{"compound": "B20 CrGe", "system": "at 9 GPa", "method": "HSE06", "density of states within about 0.2 eV of the Fermi level [states/eV per atom]": 0.271, "spin polarisation near the Fermi level [%]": -99.80, "largest spin moment on one atom [μB]": 2.160}
{"compound": "SnPt₂S₃Se₃", "space_group": "#156", "method": "r2SCAN+D3(BJ)", "volume [Å³/atom]": 21.5}
{"compound": "U₂Nb", "space_group": "#191", "method": "PET-MAD-S 1.6 (machine-learned potential)", "remark": "without LO-TO splitting", "top optical phonon [cm-1]": 151}
{"compound": "Fe₂TlSe₂", "space_group": "#139", "method": "WC", "density of states within about 0.2 eV of the Fermi level [states/eV per atom]": 0.595, "spin polarisation near the Fermi level [%]": 19.78, "largest spin moment on one atom [μB]": 2.513, "magnetocrystalline anisotropy (positive for an easy axis) [meV/atom]": -0.130, "magnetocrystalline anisotropy per volume (positive for an easy axis) [MJ/m³]": -1.061, "orbital moment of the most magnetic element [μB]": 0.095}
{"compound": "Ba₃AlO₄F", "space_group": "#140", "method": "SevenNet-l3i5 (machine-learned potential)", "remark": "without LO-TO splitting", "top optical phonon [cm-1]": 671}
{"compound": "Sr₂YBiO₂Te₃", "space_group": "#8", "system": "-1.2% equibiaxial strain in (001)", "method": "r2SCAN", "calculated smallest direct gap [eV]": 2.151}
{"compound": "Fe₃Pt₂Ni₃", "space_group": "#115", "method": "EAM (force field)", "shear modulus (Hill average) [GPa]": 46.49, "Young's modulus (Hill average) [GPa]": 128.6, "elastic constant C11 [GPa]": 219.0, "elastic constant C12 [GPa]": 159.7, "elastic constant C13 [GPa]": 176.1, "elastic constant C33 [GPa]": 191.1}
{"compound": "Cs₂TeCl₄Br₂", "space_group": "#139", "method": "OFR2", "mean electron mass [m_e]": 0.53}
{"compound": "TaPt₄Se₁₀", "space_group": "#12", "method": "r2SCAN+rVV10", "lattice constant a [Å]": 13.07, "lattice constant b [Å]": 3.685, "lattice constant c [Å]": 13.91, "density [g/cm³]": 8.710, "mean distance to the nearest neighbour [Å]": 2.527, "β of the conventional cell [°]": 94.97}
{"compound": "Al₂Zr₂TeSe", "space_group": "#99", "system": "-1% equibiaxial strain in (110)", "method": "r2SCAN", "volume [Å³/atom]": 22.1}
{"compound": "sulvanite-type Cu₃VSe₄", "system": "initial space group P4̄3m", "method": "HSE12s", "calculated band gap [eV]": 1.82}
{"compound": "HfTiFe₃Sb₂", "space_group": "#8", "system": "Cm ordering", "method": "PBEsol", "energy of formation [eV/atom]": -0.45}
{"compound": "HgSbP", "space_group": "R3m", "method": "SevenNet-0 (machine-learned potential)", "remark": "doubtful: it relaxed to a cell whose proportions differ from the given one's by over 8%", "shear modulus (Hill average) [GPa]": 5.76, "Young's modulus (Hill average) [GPa]": 15.56, "elastic constant C11 [GPa]": 52.12, "elastic constant C12 [GPa]": 25.36, "elastic constant C13 [GPa]": 9.74, "elastic constant C33 [GPa]": 11.98}
{"compound": "TiRh", "space_group": "P4/mmm", "method": "MACE-MPA-0 (machine-learned potential)", "volume [Å³/atom]": 14.9, "observed": "volume 14.95 Å³/atom (diffraction)"}
{"compound": "Ba₂OsAs₂", "space_group": "#139", "method": "MACE-MPA-0 (machine-learned potential)", "remark": "without LO-TO splitting", "top optical phonon [cm-1]": 284}
{"compound": "Co₄PtSi₅", "space_group": "#83", "method": "PBEsol", "net moment [μB/atom]": 0.12}